Relaxed structures from a DFT study of interstitial K in Te (P3121)

They can include metastable forms and reference structures, such as a clean host or a free molecule. Learned potentials proposed many of the starting structures, and made any amorphous part.

A periodic cell (KTe54, charge +1), relaxed in r2SCAN+rVV10 with forces of up to 0.12 eV/Å left:
55
Lattice="-13.4167 0 0 -6.7084 -11.6192 0 -6.7084 3.8731 11.8911" pbc="T T T"
Te -9.533 -8.773 0.024
Te -11.774 -4.976 0.045
K -16.491 -10.086 0.961
Te -7.799 -7.665 2.042
Te -16.97 -7.215 1.975
Te -14.505 -3.824 1.957
Te -5.538 -3.811 1.995
Te -12.432 -0.13 1.982
Te -3.254 0.016 1.96
Te -12.089 -7.655 2.068
Te -9.987 -3.94 2.07
Te -7.462 -0.333 2.066
Te -13.977 -6.692 3.94
Te -16.25 -2.782 3.917
Te -5.002 1.032 3.945
Te -14.073 1.059 3.925
Te -18.663 -6.443 4.023
Te -11.789 -2.895 3.997
Te -7.298 -2.902 4.033
Te -9.251 0.729 4.037
Te -9.543 -6.724 4.057
Te -18.455 -8.726 5.841
Te -13.983 -8.829 5.943
Te -16.289 -4.901 5.937
Te -14.083 -1.074 5.914
Te -22.93 -8.915 5.959
Te -11.845 -4.982 6.021
Te -9.511 -1.275 6.026
Te -18.471 -1.094 5.959
Te -20.765 -4.966 6.077
Te -16.697 -7.687 7.843
Te -12.221 0.06 7.808
Te -21.016 -7.869 7.865
Te -14.498 -3.828 7.917
Te -7.669 -0.024 7.941
Te -12.26 -7.751 7.955
Te -10.078 -3.876 8.027
Te -18.879 -3.817 7.958
Te -16.673 -0.026 7.953
Te -22.829 -7.071 9.819
Te -18.417 -6.645 9.826
Te -11.89 -2.52 9.759
Te -13.957 1.057 9.818
Te -9.507 1.125 9.769
Te -14.038 -6.665 9.863
Te -16.239 -2.789 9.897
Te -20.636 -2.749 9.904
Te -18.447 0.991 9.91
Te -12.106 -4.449 11.823
Te -9.613 -0.907 11.821
Te -11.725 2.829 11.846
Te -7.429 2.776 11.835
Te -20.426 -4.828 11.887
Te -14.028 -1.001 11.878
Te -16.115 2.388 11.873

A periodic cell (KTe54, charge +1), relaxed in r2SCAN+rVV10 with forces of up to 0.15 eV/Å left:
55
Lattice="-13.4167 0 0 -6.7084 -11.6192 0 -6.7084 3.8731 11.8911" pbc="T T T"
Te -9.667 -8.84 0.012
Te -9.498 -1.054 0.04
Te -5.136 -1.066 0.019
Te -0.642 -1.009 0.036
Te -13.999 -8.853 0.062
Te -11.715 -4.838 0.121
Te -7.773 -7.771 1.889
Te -9.677 -3.877 1.921
Te -5.57 -3.896 1.93
Te -14.864 -3.743 1.91
Te -16.734 -7.774 1.964
Te -12.183 -7.793 2.018
Te -12.222 0.049 2.003
Te -7.711 0.031 2.038
Te -3.353 0.053 1.989
Te -18.547 -6.741 3.891
Te -9.435 -6.681 3.908
Te -16.66 -2.709 3.881
Te -14.017 1.198 3.882
Te -14.034 -6.966 3.963
Te -7.233 -2.808 3.953
Te -11.176 -2.75 3.976
Te -9.48 1.029 3.999
Te -5.076 1.089 3.985
K -13.892 -3.88 4.964
Te -18.556 -8.833 5.934
Te -9.544 -8.759 5.948
Te -13.998 -8.932 6.042
Te -16.692 -5.017 6.018
Te -20.686 -4.906 5.995
Te -11.192 -4.925 6.039
Te -5.11 -1 6.018
Te -14.106 -0.777 5.957
Te -9.392 -1.035 6.055
Te -16.793 -7.758 7.932
Te -21.153 -7.714 7.939
Te -12.233 0.075 7.927
Te -12.185 -7.744 7.966
Te -14.863 -3.977 8.014
Te -18.958 -3.812 8.027
Te -16.681 0.072 7.994
Te -9.651 -3.792 8.096
Te -7.711 0.086 8.085
Te -11.717 -2.89 9.819
Te -22.896 -6.687 9.922
Te -18.531 -6.691 9.888
Te -14.024 -6.736 9.876
Te -13.995 1.107 9.882
Te -9.626 1.097 9.902
Te -20.67 -2.765 10.026
Te -16.433 -2.762 9.977
Te -18.406 1.098 9.983
Te -14.037 -1.107 11.807
Te -9.761 -1.113 11.843
Te -25.192 -4.966 11.855

A periodic cell (KTe54, charge +1), relaxed in r2SCAN+rVV10 with forces of up to 0.16 eV/Å left:
55
Lattice="-13.4167 0 0 -6.7084 -11.6192 0 -6.7084 3.8731 11.8911" pbc="T T T"
Te -14.067 -8.8 0.008
Te -11.78 -4.925 0.02
Te -9.578 -1.088 0.026
Te -7.865 -7.834 1.935
Te -5.817 -3.677 1.912
Te -3.343 0.095 1.924
Te -16.913 -8.239 1.995
Te -12.219 -7.766 1.953
Te -9.991 -3.868 2.015
Te -14.124 -3.545 1.997
Te -12.214 -0.022 2.028
Te -7.788 0.005 2.006
K -16.678 -5.287 2.963
Te -9.558 -6.737 3.925
Te -5.093 1.084 3.921
Te -18.769 -7.271 4.005
Te -13.834 -6.733 3.987
Te -11.687 -2.807 4.023
Te -7.449 -2.763 3.976
Te -15.958 -2.396 3.98
Te -9.558 0.92 4.019
Te -13.985 0.964 4.001
Te -9.599 -8.846 5.943
Te -7.364 -4.943 5.931
Te -5.12 -1.037 5.923
Te -14.008 -8.846 5.96
Te -11.741 -4.972 6.028
Te -16.102 -4.588 6.041
Te -18.591 -9.165 6.089
Te -13.933 -1.09 6.078
Te -9.537 -1.121 6.075
Te -21.223 -7.777 7.926
Te -16.781 -7.72 7.854
Te -12.198 -7.746 7.926
Te -19.016 -3.862 7.898
Te -16.736 0.017 7.917
Te -7.66 0.07 7.93
Te -9.955 -3.908 8.014
Te -14.306 -3.776 8.024
Te -12.196 -0.047 8.11
Te -18.552 -6.687 9.81
Te -14.027 -6.672 9.81
Te -9.428 1.252 9.835
Te -22.964 -6.726 9.886
Te -20.704 -2.797 9.893
Te -16.235 -2.773 9.886
Te -14.099 1.041 9.918
Te -18.464 1.077 9.889
Te -11.708 -2.899 10.006
Te -11.942 -5.184 11.831
Te -16.36 -4.945 11.814
Te -22.656 -0.745 11.826
Te -11.875 2.875 11.836
Te -14.2 -1.111 11.881
Te -7.288 2.891 11.867

A periodic cell (KTe54, charge +1), relaxed in r2SCAN+rVV10 with forces of up to 0.12 eV/Å left:
55
Lattice="-13.4167 0 0 -6.7084 -11.6192 0 -6.7084 3.8731 11.8911" pbc="T T T"
Te -13.967 -8.791 0.034
Te -9.621 -8.825 0.012
Te -11.78 -4.969 0.032
Te -9.511 -1.043 0.045
Te -5.533 -3.763 1.91
Te -3.348 -0.053 1.928
Te -12.174 -7.72 2.024
Te -7.892 -7.629 1.956
Te -16.421 -7.295 1.955
Te -14.492 -3.886 1.973
Te -9.991 -3.89 2.015
Te -12.553 -0.512 1.977
Te -7.597 -0.039 1.95
K -18.609 -9.321 2.991
Te -18.329 -6.246 3.927
Te -16.239 -2.857 3.946
Te -7.289 -2.784 3.92
Te -5.027 1.046 3.935
Te -13.896 -6.683 4.013
Te -9.553 -6.683 3.986
Te -11.782 -2.971 4.007
Te -14.315 0.603 3.991
Te -9.169 0.956 4.03
Te -7.302 -4.895 5.932
Te -18.5 -1.08 5.948
Te -22.948 -8.82 5.971
Te -13.921 -8.836 6.039
Te -18.409 -8.42 6.031
Te -16.212 -4.917 6.017
Te -14.163 -1.352 6.048
Te -9.473 -1.145 5.983
Te -11.73 -5.006 6.059
Te -12.337 0.034 7.826
Te -21.164 -7.709 7.945
Te -18.92 -3.823 7.931
Te -9.903 -3.803 7.942
Te -7.673 -0.012 7.932
Te -12.189 -7.753 8.042
Te -16.585 -7.599 7.985
Te -14.443 -3.897 8.036
Te -16.72 -0.013 7.95
Te -9.566 1.094 9.738
Te -11.718 -2.595 9.801
Te -14.067 1.085 9.825
Te -22.877 -6.694 9.94
Te -18.452 -6.587 9.889
Te -20.668 -2.801 9.905
Te -16.275 -2.812 9.916
Te -18.459 1.032 9.913
Te -13.959 -6.733 9.989
Te -24.925 -4.557 11.82
Te -14.069 -1 11.836
Te -9.564 -0.946 11.8
Te -7.548 2.585 11.793
Te -11.83 2.826 11.794

A periodic cell (KTe117, charge +1), relaxed in r2SCAN+rVV10:
118
Lattice="11.1806 11.6192 5.9455 -11.1806 11.6192 -5.9455 -6.7084 11.6192 11.8911" pbc="T T T"
Te -10.048 11.651 -3.937
Te -5.012 8.755 -2.003
Te -7.316 12.652 -1.987
Te -9.544 16.528 -1.981
Te -5.063 16.498 -2.023
Te -5.059 6.717 -0.019
Te -0.574 6.723 0.04
Te -7.316 10.57 -0.028
Te -2.84 10.567 0.016
Te -9.551 14.43 -0.024
Te -5.053 14.431 -0.034
Te -0.644 14.401 0.006
Te -11.711 18.345 0.037
Te -7.194 18.265 -0.033
Te -2.911 18.324 -0.016
Te -0.678 22.255 0.019
Te -9.682 19.256 1.843
Te -7.689 15.389 1.919
Te -14.871 19.472 1.892
Te -1.053 3.892 2.012
Te 3.407 3.867 1.978
Te -3.312 7.74 1.987
Te 1.205 7.744 2.026
Te -5.526 11.596 1.954
Te -1.065 11.608 1.992
Te -12.165 15.421 1.974
Te -3.299 15.477 1.955
Te 1.123 15.461 1.986
Te -5.43 19.347 1.978
Te -1.193 19.389 2.022
Te -3.316 23.259 2.016
Te 3.445 11.61 2.059
Te 3.012 19.235 2.074
Te -5.155 8.777 3.91
Te -7.317 12.634 3.938
Te -9.39 16.467 3.928
Te -5.078 16.521 3.94
Te -11.144 20.401 3.945
Te -2.842 4.91 4.003
Te -0.589 8.766 4.006
Te 3.901 8.756 3.971
Te -2.87 12.656 3.95
Te 1.623 12.663 4.002
Te 6.119 12.67 3.981
Te -0.661 16.513 3.962
Te 3.854 16.497 3.979
Te -7.196 20.392 3.965
Te -2.937 20.448 4.004
Te -5.105 24.308 4.003
Te -0.653 24.284 3.983
Te 1.434 20.434 4.056
K -13.894 19.356 4.958
Te -2.892 10.596 5.937
Te -9.505 14.434 5.95
Te -0.645 14.421 5.921
Te -5.107 14.453 5.927
Te -7.336 26.066 5.934
Te 1.661 10.586 5.966
Te 6.107 10.597 5.958
Te 3.891 14.445 5.963
Te 8.337 14.468 5.971
Te -11.141 18.312 5.99
Te -2.872 18.339 5.953
Te 1.547 18.303 5.975
Te -7.172 18.365 5.984
Te -0.64 22.214 5.971
Te -9.405 22.255 6.006
Te -5.084 22.256 5.997
Te -14.06 22.472 5.992
Te -2.84 26.072 5.962
Te -5.598 11.633 7.925
Te -1.095 11.611 7.916
Te 3.435 11.61 7.942
Te -7.735 15.483 7.937
Te -3.32 15.495 7.904
Te 1.143 15.453 7.897
Te 5.668 15.496 7.926
Te 3.369 19.344 7.904
Te -1.073 19.364 7.937
Te 1.205 23.221 7.927
Te -12.185 23.291 7.945
Te -9.993 27.083 7.878
Te -5.55 27.082 7.907
Te -5.411 19.406 7.972
Te -7.682 23.315 8.002
Te -3.279 23.26 7.983
Te -9.689 19.464 8.089
Te 1.645 12.647 9.917
Te -7.361 12.705 9.917
Te -2.856 12.764 9.86
Te -9.506 16.527 9.932
Te -5.089 16.548 9.905
Te -0.646 16.498 9.869
Te 3.828 16.507 9.884
Te -2.823 20.407 9.941
Te 1.599 20.384 9.897
Te -0.563 24.234 9.922
Te -9.559 24.267 9.933
Te -2.845 27.852 9.888
Te -7.38 28.085 9.893
Te -5.531 32.101 9.871
Te -7.193 20.451 9.982
Te -5.032 24.265 9.992
Te 1.531 18.277 11.845
Te 5.917 18.281 11.795
Te -5.103 14.489 11.885
Te -0.618 14.453 11.858
Te -2.849 18.309 11.893
Te -0.591 22.177 11.908
Te 3.829 22.187 11.876
Te -5.531 29.868 11.924
Te -5.042 22.196 11.966
Te -2.794 25.95 11.97
Te 3.279 19.325 13.82
Te -1.049 19.337 13.859
Te 1.189 23.235 13.886
Te -1.036 27.117 13.898
Te 1.545 20.398 15.847

A periodic cell (KTe54, charge +1), relaxed in HSE06:
55
Lattice="-13.4167 0 0 -6.7084 -11.6192 0 -6.7084 3.8731 11.8911" pbc="T T T"
Te -9.64 -8.798 0.012
Te -9.472 -1.026 0.038
Te -5.111 -1.027 0.02
Te -0.623 -0.979 0.038
Te -13.976 -8.811 0.068
Te -11.692 -4.826 0.111
Te -7.797 -7.771 1.891
Te -9.705 -3.891 1.905
Te -5.611 -3.893 1.925
Te -14.929 -3.73 1.919
Te -16.782 -7.766 1.966
Te -12.216 -7.797 2.026
Te -12.26 0.05 1.992
Te -7.747 0.027 2.03
Te -3.39 0.032 1.998
Te -18.543 -6.762 3.897
Te -9.402 -6.719 3.911
Te -16.677 -2.758 3.901
Te -13.998 1.17 3.881
Te -14.035 -7.014 3.959
Te -11.11 -2.785 3.988
Te -7.231 -2.843 3.952
Te -9.465 1.004 3.998
Te -5.064 1.048 3.991
K -13.865 -3.884 4.96
Te -18.536 -8.791 5.932
Te -22.931 -8.734 5.949
Te -16.704 -4.971 6
Te -20.678 -4.864 5.998
Te -11.124 -4.895 6.011
Te -9.349 -0.998 6.05
Te -5.098 -0.973 6.026
Te -14.104 -0.739 5.965
Te -13.97 -8.906 6.051
Te -21.188 -7.718 7.938
Te -16.825 -7.738 7.925
Te -12.268 0.074 7.917
Te -12.221 -7.743 7.967
Te -14.922 -3.991 8.003
Te -18.997 -3.813 8.028
Te -16.732 0.064 7.991
Te -9.688 -3.785 8.099
Te -7.737 0.084 8.083
Te -11.699 -2.903 9.836
Te -14.009 -6.761 9.882
Te -22.875 -6.718 9.925
Te -18.509 -6.719 9.892
Te -13.981 1.066 9.878
Te -9.61 1.06 9.905
Te -20.655 -2.798 10.034
Te -16.416 -2.799 9.973
Te -18.399 1.059 9.989
Te -14.015 -1.073 11.804
Te -9.743 -1.069 11.843
Te -11.76 -4.926 11.851

A periodic cell (KTe54, net moment 1 μB), relaxed in HSE06:
55
Lattice="-13.4167 0 0 -6.7084 -11.6192 0 -6.7084 3.8731 11.8911" pbc="T T T"
Te -13.697 -8.776 0.013
Te -9.526 -8.742 0.016
Te -11.803 -4.965 0.025
K -16.504 -10.175 0.99
Te -7.838 -7.653 2.019
Te -17.007 -7.219 1.955
Te -10.025 -3.945 2.021
Te -14.533 -3.827 1.959
Te -5.59 -3.806 1.99
Te -12.443 -0.19 2.007
Te -3.239 0.052 1.981
Te -12.145 -7.678 2.074
Te -7.403 -0.283 2.195
Te -16.229 -2.801 3.924
Te -14.009 1.041 3.929
Te -9.545 -6.751 4.025
Te -13.973 -6.735 3.951
Te -18.661 -6.485 4.025
Te -11.751 -2.945 3.983
Te -7.316 -2.89 3.998
Te -4.877 1.084 3.979
Te -9.169 0.739 4.098
Te -22.91 -8.897 5.928
Te -18.46 -8.703 5.854
Te -16.283 -4.853 5.934
Te -18.454 -1.016 5.946
Te -14.032 -1 5.925
Te -13.964 -8.79 5.95
Te -11.792 -4.928 6.024
Te -9.445 -1.213 6.042
Te -20.774 -4.946 6.051
Te -16.727 -7.694 7.842
Te -12.215 0.087 7.815
Te -21.065 -7.878 7.86
Te -12.277 -7.76 7.947
Te -18.983 -3.844 7.947
Te -14.543 -3.818 7.912
Te -10.091 -3.869 8.012
Te -16.761 -0.01 7.967
Te -7.689 -0.034 7.987
Te -11.849 -2.523 9.741
Te -22.864 -7.166 9.793
Te -18.398 -6.706 9.838
Te -13.951 1.081 9.823
Te -9.501 1.125 9.794
Te -14.003 -6.707 9.868
Te -20.683 -2.881 9.925
Te -16.24 -2.822 9.892
Te -18.574 0.921 9.877
Te -16.104 2.361 11.733
Te -12.061 -4.384 11.836
Te -9.604 -0.842 11.836
Te -7.404 2.811 11.821
Te -13.997 -0.947 11.863
Te -11.717 2.873 11.863

A periodic cell (KTe54, charge +1), relaxed in DD-RSH-CAM:
55
Lattice="-13.4167 0 0 -6.7084 -11.6192 0 -6.7084 3.8731 11.8911" pbc="T T T"
Te -9.654 -8.821 0.014
Te -5.126 -1.051 0.017
Te -9.487 -1.046 0.037
Te -0.639 -1.002 0.037
Te -13.991 -8.834 0.064
Te -11.698 -4.846 0.107
Te -7.779 -7.769 1.895
Te -9.686 -3.884 1.91
Te -5.587 -3.89 1.928
Te -14.907 -3.729 1.901
Te -16.756 -7.77 1.966
Te -12.191 -7.8 2.02
Te -7.725 0.03 2.032
Te -3.367 0.041 1.993
Te -12.237 0.054 1.991
Te -14.04 -7.007 3.949
Te -18.546 -6.746 3.899
Te -9.419 -6.698 3.913
Te -16.676 -2.732 3.886
Te -14.006 1.189 3.884
Te -11.129 -2.759 3.981
Te -7.237 -2.822 3.952
Te -9.476 1.023 3.996
Te -5.072 1.072 3.987
K -13.881 -3.884 4.96
Te -18.547 -8.815 5.935
Te -9.53 -8.752 5.949
Te -13.987 -8.925 6.047
Te -16.706 -4.998 6.011
Te -20.689 -4.887 5.998
Te -11.145 -4.918 6.023
Te -9.366 -1.02 6.047
Te -5.106 -0.993 6.018
Te -14.112 -0.746 5.975
Te -21.166 -7.716 7.94
Te -16.802 -7.745 7.931
Te -12.244 0.078 7.927
Te -12.198 -7.742 7.967
Te -14.9 -3.992 8.021
Te -18.972 -3.815 8.026
Te -16.706 0.071 7.991
Te -9.665 -3.787 8.097
Te -7.719 0.084 8.081
Te -11.7 -2.885 9.839
Te -22.885 -6.697 9.926
Te -18.52 -6.699 9.892
Te -14.018 -6.742 9.882
Te -13.993 1.087 9.882
Te -9.62 1.081 9.901
Te -20.664 -2.778 10.026
Te -16.43 -2.775 9.976
Te -18.406 1.082 9.986
Te -14.03 -1.096 11.809
Te -9.76 -1.096 11.842
Te -25.187 -4.952 11.854

A periodic cell (KTe54, net moment 1 μB), relaxed in DD-RSH-CAM:
55
Lattice="-13.4167 0 0 -6.7084 -11.6192 0 -6.7084 3.8731 11.8911" pbc="T T T"
Te -9.545 -8.774 0.008
Te -11.777 -4.951 0.04
K -16.515 -10.087 0.988
Te -7.789 -7.649 2.036
Te -16.953 -7.163 1.972
Te -14.484 -3.809 1.969
Te -5.535 -3.799 2.002
Te -12.446 -0.147 2.005
Te -3.249 0.029 1.975
Te -12.088 -7.66 2.067
Te -9.972 -3.922 2.065
Te -7.419 -0.313 2.1
Te -16.245 -2.798 3.92
Te -14.075 1.041 3.936
Te -9.542 -6.751 4.045
Te -13.958 -6.724 3.953
Te -18.654 -6.462 4.021
Te -11.793 -2.921 3.993
Te -7.307 -2.912 4.026
Te -4.979 1.022 3.963
Te -9.205 0.711 4.069
Te -18.493 -8.732 5.851
Te -16.312 -4.913 5.923
Te -14.105 -1.086 5.915
Te -22.932 -8.916 5.952
Te -13.986 -8.857 5.951
Te -11.856 -4.99 6.007
Te -9.505 -1.292 6.022
Te -18.476 -1.093 5.956
Te -20.782 -4.975 6.051
Te -16.704 -7.669 7.845
Te -12.216 0.071 7.818
Te -21.002 -7.858 7.874
Te -18.898 -3.818 7.948
Te -14.512 -3.814 7.909
Te -12.262 -7.746 7.955
Te -10.089 -3.852 8.005
Te -16.658 -0.008 7.971
Te -7.64 -0.016 7.966
Te -22.835 -7.101 9.807
Te -18.415 -6.653 9.828
Te -11.881 -2.519 9.756
Te -13.957 1.063 9.817
Te -9.491 1.121 9.77
Te -14.035 -6.668 9.863
Te -20.642 -2.77 9.893
Te -16.252 -2.8 9.89
Te -18.457 0.99 9.899
Te -12.128 -4.418 11.81
Te -9.617 -0.884 11.826
Te -16.093 2.395 11.841
Te -11.736 2.827 11.849
Te -7.445 2.793 11.83
Te -20.427 -4.831 11.877
Te -14.034 -0.993 11.869
